Computed values

crystal, space group, case, functional, remark, result, experimental value
Mo6NiTe8, R-3, -, PBEsol, -, density of states within about 0.4 eV of the Fermi level 0.670 states/eV per atom, -
CsSnClI2, P4/mmm, pressure: 4 GPa, PBE, -, change in volume -14.67 %, -
CuPt-ordered In0.5Al0.5P, -, -, HSE06@PBE, -, theoretical band gap 2.1 eV, "In0.5Al0.5P (alloy, F-43m): smallest direct gap 2.61 eV (film, 6e+17 carriers per cm³, p-type cladding layer in laser structure, photoreflectance)"
zinc metasilicate (ZnSiO3), Cm, -, PBE, doubtful, hole mass (harmonic mean over directions) 1.446 m_e, -
α-trisilicon tetranitride, -, +1% isotropic strain within the (0001) plane, GFN1-xTB (tight binding), -, hole mass (harmonic mean over directions) 2.540 m_e, -
GaAlNAs, P3m1, -2% biaxial strain in the (0001) plane, SevenNet-l3i5 (machine-learned potential), -, "energy relative to the unstrained cell 4.150 meV/atom; mean in-plane stress, positive in tension -1.908 GPa", -
NbMoCo10, R-3, -, PBEsol, -, density 9.648 g/cm³; mean distance to the nearest neighbour 2.444 Å; lattice constant a 4.358 Å; lattice constant c 24.43 Å; mean distance from the Co site to its 12 nearest neighbours 2.509 Å, -
Au2PbGeSe4, I-4, -, PBE, -, density 7.070 g/cm³; mean distance to the nearest neighbour 2.564 Å; lattice constant a 6.042 Å; lattice constant c 12.73 Å; mean distance from the Au site to its 4 nearest neighbours 2.645 Å, -
HfSSe, P3m1, uniaxial strain ∥ [11-20]: +2%, LDA, -, lowest optical phonon at the zone centre (negative if imaginary) 108.3 cm⁻¹, -
CaZnGeSb2, P-6m2, -, r2SCAN, -, volume 29 Å³ per atom, -
MgCu2SnTe4, I-4, -, PET-MAD-S 1.6 (machine-learned potential), -, volume 30 Å³ per atom, -
Rb2InNiF6, Fm-3m, -, PBE+U, -, largest spin moment on one atom 1.770 μB, -
ordered CuGaS0.5Se1.5, -, free-standing 2D crystal, r2SCAN, -, theoretical band gap 0.2 eV, -
Ag2NiSn, F-43m, -, PET-MAD-S 1.6 (machine-learned potential), -, volume 16 Å³ per atom, -
PbHgTe2, R-3m, pressure: 3 GPa, PET-OMAD-S (machine-learned potential), -, volume 28 Å³ per atom, -
Pb2TiSnO6, I4mm, -, MACE-MPA-0 (machine-learned potential), -, shear modulus (Hill average) 17.53 GPa; Young's modulus (Hill average) 48.86 GPa; elastic constant C11 204.4 GPa; elastic constant C12 48.55 GPa; elastic constant C13 47.46 GPa; elastic constant C33 74.02 GPa, -
tungstia (WO3), P-42_1m, -, MACE-MPA-0 (machine-learned potential), -, volume 14 Å³ per atom, WO3 (P21/c): volume 13.22 Å³/atom (diffraction)
MnSe, R-3m, +2% biaxial strain in the (0001) plane, HSE06, -, theoretical band gap 2.6 eV, "unstrained MnSe (NaCl type, Fm-3m): band gap 2.5 eV"
B2 iron rhodium, -, -4.5% isotropic strain within the (001) plane, r2SCAN, -, "density of states within about 0.2 eV of the Fermi level 0.725 states/eV per atom; mean Fermi velocity 3.807 10⁵ m/s; spin polarisation near the Fermi level -73.28 %; largest spin moment on one atom 3.346 μB; energy relative to the unstrained cell 41.69 meV/atom; mean in-plane stress, positive in tension -9.181 GPa", "unstrained FeRh (CsCl structure, Pm-3m): ordered moment 3 μB (for Fe, neutron scattering)"
Zr2NCl, P-6m2, -, PET-OMat-S (machine-learned potential), -, volume 15 Å³ per atom, -
CoAl3, Pm-3m, -, LDA, -, lowest optical phonon at the zone centre (negative if imaginary) 154.4 cm⁻¹, -
HfSnO4, Cmmm, "+3% biaxial strain in the (001) plane, other dimensions held", HSE06, -, theoretical band gap 3.4 eV, -
HfMoSi4, F222, -, MACE-MPA-0 (machine-learned potential), -, shear modulus (Hill average) 105.7 GPa; Young's modulus (Hill average) 266.6 GPa, -
rock-salt KBr, Fm-3m, -, r2SCAN, -, Poisson's ratio (Hill average) 0.271; longitudinal speed of sound in a polycrystal 3.183 km/s; transverse speed of sound in a polycrystal 1.784 km/s; elastic Debye temperature 178.9 K, "Poisson's ratio 0.276 (298 K, adiabatic, Hill average of single-crystal elastic constants, ultrasonic), longitudinal speed of sound 3.075 km/s (isotropic speed), transverse speed of sound 1.685 km/s (NaCl structure, polycrystal, derived from elastic constants and density, VRH average), Debye temperature 174 K (cubic)"
ScIn2AlO6, R3, -, WC, doubtful, hole mass (harmonic mean over directions) 2.241 m_e, -
Ge8Si7C, Cm, -, PET-OMat-S (machine-learned potential), -, energy of formation 0.1 eV per atom, -
CdSSe4, Pmn2_1, uniaxial strain ∥ [100]: +0.8%, r2SCAN+D3(BJ), doubtful, mean electron mass 1.20 electron masses, -
iridium monosilicide (IrSi), F-43m, pressure: 12 GPa, PBE, -, volume 18 Å³ per atom, IrSi (Pnma) at ambient pressure: volume 13.99 Å³/atom (diffraction)
marcasite-type ruthenium diphosphide, -, -, PBE, -, elastic Debye temperature 639.4 K, -
Ge4N4OS, Cm, uniaxial strain ∥ [010]: +2%, LDA, -, longest distance from O to its first shell of neighbours 1.765 Å; mean transverse strain -0.411 %, -
Y6Ni16Si7, Fm-3m, -, PBE, -, net moment 0.0 μB per atom, -
marcasite-type iron diselenide, -, uniaxial strain ∥ [001]: -1.5%, LDA, doubtful; without LO-TO splitting, top optical phonon 343 cm⁻¹, -